DFT results

We ran DFT-LDA on a neutral oxygen interstitial (O(i)) in GeSi5 [Cm, No. 8] (36-atom host supercell, Ge-rich regime) (remark: doubtful: it includes the strain energy of another functional's geometry) and found that its energy of formation is -3.55 eV.
We ran PBE+D3(BJ) on a neutral selenium-site vacancy (V(Se)) (next to 1 Bi and 5 Sb) in BiSb3Se2Te4 [P1, No. 1] (30 atoms/cell) and found that its mean outward NN displacement Δr around the defect is -0.109 Å and its largest displacement magnitude among host-lattice atoms is 0.344 Å.
We ran DFT (PBE) on Li2Ag2SO [Immm, No. 71] and found that its mean S–neighbor distance (6 nearest neighbors) is 2.457 Å.
When a neutral As interstitial in Al2PAs [R3m] (28-atom cell, from the pure elements) is calculated with DFT-LDA (remark: doubtful: it includes the strain energy of another functional's geometry), the energy of formation is 3.01 eV.
We ran PET-OMat-S (machine-learned potential) on orthorhombic magnesium silicon nitride and found that its ΔHf is -1.23 eV per atom.
We ran DFT (PBEsol) on neutral tantalum on the niobium site (Ta(Nb)) in Ta2NbRu3 [P4/mmm, No. 123] (24-atom host supercell, chemical potentials taken from the elemental phases) and found that its energy of formation is -0.09 eV.
When the Ga3As2Sb (100) surface [I-4m2, No. 119] (8.4 Å slab) is calculated with BLYP, the VBM depth below vacuum is 4.34 eV.
We ran r2SCAN meta-GGA on a neutral oxygen-site vacancy (V(O)) (next to 2 Pd) in Ba2PdO3 [Immm, No. 71] (30 atoms/cell) and found that its N(E) within ~0.4 eV of EF is 0.209 states/eV per atom.
When TiFe [Pm-3m, No. 221] is calculated with DFT (PBEsol), the N(E) within ~0.2 eV of EF is 0.311 states/eV per atom and the mean carrier speed at the Fermi energy is 4.054 10⁵ m/s.
When SnGeSeTe [R3m, No. 160] is calculated with DFT (PBE), the hole effective mass (harmonic mean over directions) is 0.206 m_e.
We ran DFT (PBEsol) on Sb substituting for Si (next to 4 Ni) in CoNi3Si8 [Pmmm] (1 in 16) and found that its cell parameter a is 3.842 Å, its lattice constant b is 5.448 Å, its lattice parameter c is 7.661 Å, its average of the 4 shortest interatomic distances from the doping site is 2.450 Å and its ΔV_atom/V_atom is 4.480 %.
We ran PBEsol+D3(BJ) on the gold (111) surface [Fm-3m, No. 225] (14.1 Å slab) and found that its calculated E_gap is 0.00 eV. As measured, bulk Au (Fm-3m) has a band gap of 0 eV (a metal, no gap).
We ran WC on Mg3La3TlGa2 [P-6, No. 174] and found that its calculated E_gap is 0.00 eV.
We ran MS2 on the α-cristobalite silica (100) surface (10.1 Å slab) (remark: doubtful: it includes the strain energy of another functional's geometry) and found that its E_surf is 2.18 J m⁻². Experimentally, SiO2 (amorphous) has a mean surface energy of 0.26 J/m² (296 K, total surface energy, anhydrous, heat of solution).
When Cu2InGaO4 [P-3m1, No. 164] is calculated with DFT (PBE), the calculated direct gap Eg,dir is 1.052 eV.
We ran PET-OMat-S (machine-learned potential) on a neutral palladium-site vacancy (V(Pd)) in MgCu2-type BaPd2 (24-atom host supercell, Pd-rich regime) and found that its energy of formation is 1.41 eV.
When alpha-molybdenum ditelluride is calculated with vdW-DF-cx, the electron effective mass is 0.52 m_e.
When HfSiC2 [R3m, No. 160] is calculated with HSE06@PBE, the calculated E_gap is 2.05 eV.
When the GeSiCSn (11-20) surface [R3m, No. 160] (3.8 Å slab) is calculated with DFT (PBE), the electron affinity is 4.02 eV.
We ran PBE+D3(BJ) on a two-dimensional crystal of SnPtS4 [P2/m, No. 10] (2-layer) and found that its mean nearest-neighbour distance is 2.427 Å, its height difference Δz between the highest and lowest atoms is 8.173 Å and its average layer-to-layer distance is 5.353 Å.
We ran GFN1-xTB (tight binding) on Si4Ge3C [P-43m, No. 215] and found that its K0 is 100 GPa.
We ran r2SCAN+D3(BJ) on the (010) surface of CaZrS3 [Pnma] (7.4 Å film) and found that its VBM depth below vacuum is 5.66 eV.
We ran PET-OMAD-S (machine-learned potential) on the (110) surface of chalcopyrite CuInS2 [I-42d] (3.9 Å film) and found that its E_surf is 0.40 J m⁻².
When Al3GaPN3 [P6_3mc, No. 186] is calculated with HSE06@PBE, the calculated E_gap is 2.11 eV.